First-principles data

* Cs2Mo3O10 (space group C2/c): r2SCAN crystal density 4.05 g/cm3, formation energy ΔE_cp relative to the most competing phases -8 meV atom⁻¹, cohesive energy 5.33 eV atom⁻¹
* cubic B1 Ir6 Mg2 (space group Fm-3m), (110) facet: r2SCAN workfunction 4.71 eV
* Cu2Cd3(AsO4)4 (space group P1): r²SCAN+U crystal density 4.86 g/cm3, formation energy ΔE_cp relative to the most competing phases 99 meV atom⁻¹
* monoclinic Cu2 K2 S4 Th1 (space group C2/m): DD-r²SCANH with spin-orbit coupling DD-r²SCANH E_g(min. direct) − E_g(fundamental) 0.00 eV
* orthorhombic Mo1 O6 Sn2 (space group Cmmm): HSE06 mean atomic volume 11.8 Å³/atom
* tetragonal Be1 Cu2 Si1 Te4 (space group I-4): r²SCAN+rVV10 magnetization M 0.00 μB per atom
* Ti4C3N (space group R-3m): r2SCAN hyperbolic bandwidth 0.00 eV, C* value in CIELAB colour space 5, CIELAB lightness 71, CIELAB a* -4, CIELAB b* -3, smallest principal value of ħω_p 3.58 eV
* tetragonal Pd8 Se1 (space group I4/mmm): r2SCAN K_0 171 GPa
* orthorhombic strontium zirconium selenide (SrZrSe3) (space group Pnma), (001) facet: r2SCAN E_surf 0.43 J/m2
* delafossite copper(I) ferrite (space group R-3m), temperature: 300: HSE06 (remark: without scattering by spins) highest principal lattice thermal conductivity at room temperature from the Peierls–Boltzmann equation with the HSE06 hybrid functional 36.28 W m⁻¹ K⁻¹, κ_L,avg (300 K, isotopically pure, BTE, HSE06) 24.37 W m⁻¹ K⁻¹, κ_L along a at room temperature (HSE06, BTE) 17.87 W m⁻¹ K⁻¹, BTE-calculated LTC along the b axis at room temperature using HSE06 17.87 W m⁻¹ K⁻¹, lattice thermal conductivity along the c axis at room temperature (BTE, HSE06) 36.28 W m⁻¹ K⁻¹ [experimental value: thermal conductivity 6 W/(m K) (304 K)]
* orthorhombic Rh4 Sb1 Sn1 (space group Cmcm): r2SCAN mean atomic volume 15.9 Å³/atom
* tetragonal Mo2 O6 V1 (space group P4_2/mnm): Meep, on r²SCAN+U+rVV10 wire-grid polarizer extinction ratio at 365 nm 5.6 dB, wire-grid polarizer transmittance at 365 nm 84 %
* delafossite AgAlO2 (space group R-3m): r2SCAN crystal density 6.30 g/cm3, formation energy ΔE_cp relative to the most competing phases -59 meV atom⁻¹, cohesive energy 5.21 eV atom⁻¹
* trigonal Hf3 Li1 Se6 (space group P-3m1): r²SCAN+rVV10, from the Fermi surface direction-averaged plasma frequency 2.70 eV
* monoclinic As3 Br1 O6 Pb2 (space group P2_1/m): r²SCAN+rVV10 crystal density 6.10 g/cm3, formation energy ΔE_cp relative to the most competing phases -12 meV atom⁻¹, cohesive energy 4.18 eV atom⁻¹
* monoclinic Bi1 In1 Se3 (space group P2_1/m): Boltzmann equation in r²SCAN+rVV10 relative coherence contribution to the lattice thermal conductivity at room temperature (BTE, r2SCAN) 18.63 %, κ_L anisotropy (max/min) at room temperature from the r²SCAN phonon BTE 2.03, minimum principal component of κ_ph(300 K) from the BTE at the r²SCAN level 0.69 W m⁻¹ K⁻¹, mean relative spectral width of the phonon modes at room temperature from Boltzmann transport theory at the r²SCAN level 4.57 %, isotropic average of the lattice thermal conductivity tensor at room temperature (Boltzmann transport, r2SCAN meta-GGA) 1.07 W m⁻¹ K⁻¹
* tetragonal Ni9 Sb2 Ta1 (space group P4/mmm): r2SCAN mean atomic volume 12.4 Å³/atom
* orthorhombic Br2 I2 Nb1 (space group Immm): AMSET without the carriers' screening of phonons (r²SCAN's bands fitted to HSE06's, with spin-orbit coupling) AMSET hole drift mobility at T = 900 K 1 cm²/Vs, (S²σ)_max for hole doping (AMSET, T = 900 K) 7.3 μW/(cm K²), Seebeck coefficient calculated with AMSET at 900 K and a hole concentration of 10¹⁹ cm⁻³ 641 uV/K, figure of merit zT at 900 K and optimal hole doping, using an assumed value of κ_l 0.57, hole mobility μ_h at 900 K along the second-highest-mobility axis (AMSET) 1 cm²/Vs, Fröhlich scattering rate for holes in the pristine material at 900 K 451.0 per ps
* V5Ge3 (space group P63/mcm): Meep, on r²SCAN wire-grid polarizer extinction ratio at 365 nm 30.5 dB, wire-grid polarizer transmittance at 365 nm 65 %
* cubic La3 Mg1 O1 (space group Pm-3m), (110) facet: r²SCAN+rVV10 workfunction 2.80 eV
* Ag2GeSeS2 (space group Cmc21): HSE06+D3 E_form -0.26 eV atom⁻¹
* tetragonal Ge3 La6 N2 (space group I4/mmm): r2SCAN (remark: without scattering by electrons; metallic, and in good metals electrons carry most of the heat; the lattice part leaves out scattering by electrons, so may be too high) lattice thermal conductivity along the a axis at room temperature from the Boltzmann transport equation with r2SCAN 1.80 W m⁻¹ K⁻¹, lattice contribution to the thermal conductivity along b at room temperature (Boltzmann transport, r2SCAN meta-GGA) 1.80 W m⁻¹ K⁻¹, κ_L along c at room temperature (r2SCAN-BTE) 1.16 W m⁻¹ K⁻¹, mean κ_lat at room temperature with no phonon–isotope scattering (r2SCAN phonon BTE) 1.60 W m⁻¹ K⁻¹, phonon thermal conductivity κ_ph in the direction where it is highest, from the Boltzmann equation with r2SCAN at room temperature 1.80 W m⁻¹ K⁻¹
* triclinic Cu1 O1 Zr6 (space group P-1): r2SCAN crystal density 6.77 g/cm3, formation energy ΔE_cp relative to the most competing phases 90 meV atom⁻¹, electronic density of states at the Fermi level N(E_F) 0.77 per eV per atom
* γ-magnesium orthogermanate, temperature: 300, mass of: Ge, mass: 28.0: Boltzmann equation in r²SCAN, with Ge's mass set to 28 share of κ_lat due to interband phonon tunnelling at room temperature (r2SCAN, Boltzmann equation, mass substitution on one element) 2.23 %, Γ_4ph/Γ_total of heat-carrying phonons at room temperature (r2SCAN, BTE, mass of one element changed) 3.6 %, Λ_50 at room temperature (phonon BTE, r2SCAN, mass of one element changed) 76.8 nm, a-axis lattice thermal conductivity κ_lat at room temperature with mass substitution on one element (r2SCAN, phonon BTE) 42.40 W m⁻¹ K⁻¹, κ_L along b at room temperature (r2SCAN, phonon BTE, modified mass for one element) 42.40 W m⁻¹ K⁻¹, phonon thermal conductivity in the c direction at room temperature from the BTE with r2SCAN force constants and one element assigned a different mass 42.40 W m⁻¹ K⁻¹
* trigonal lead disulfide (PbS2) (space group P-3m1): HSE06+D3 calculated E_g^dir 1.01 eV, calculated E_gap with SO coupling 0.87 eV, crystal density 6.58 g/cm3, formation energy ΔE_cp relative to the most competing phases 392 meV atom⁻¹
* tetragonal Co1 In1 Sc2 (space group P4/mmm): PBEsol K_0 92 GPa
* TaFeAs (space group Pnma): r2SCAN crystal density 12.39 g/cm3, formation energy ΔE_cp relative to the most competing phases 160 meV atom⁻¹, electronic density of states at the Fermi level N(E_F) 0.54 per eV per atom
* rhombohedral Ca2 Cu3 Rh1 (space group R-3m): r2SCAN mean atomic volume 16.8 Å³/atom
* ScSeS (space group Cmcm): r²SCAN+rVV10 E_form -1.70 eV atom⁻¹
* CaMg2P2 (space group P-3m1), (0001) surface: r2SCAN E_surf 0.77 J/m2
* orthorhombic Mg1 N3 Zr2 (space group Pnma): r2SCAN crystal density 5.95 g/cm3, formation energy ΔE_cp relative to the most competing phases 5 meV atom⁻¹, cohesive energy 6.32 eV atom⁻¹, electronic density of states at the Fermi level N(E_F) 0.16 per eV per atom
* triclinic O8 Sn1 Zr3 (space group P1), (1-11) facet: r2SCAN E_surf 1.39 J/m2